How well do first-principles methods describe Ruddlesden–Popper La2Ag2Ti3O10?

Volume: measured: 12.43 Å³/atom (diffraction) | calculated: r²SCAN 12.48 Å³/atom; MACE-MPA-0+D3(BJ) (machine-learned potential) 12.54 Å³/atom; LDA 11.8 Å³/atom; PET-OMat-S (machine-learned potential) 12.86 Å³/atom; PBE 12.81 Å³/atom
Lattice constant a: measured: 3.825 Å (diffraction) | calculated: LDA 3.795 Å
Lattice constant c: measured: 28.884 Å (diffraction) | calculated: LDA 27.84 Å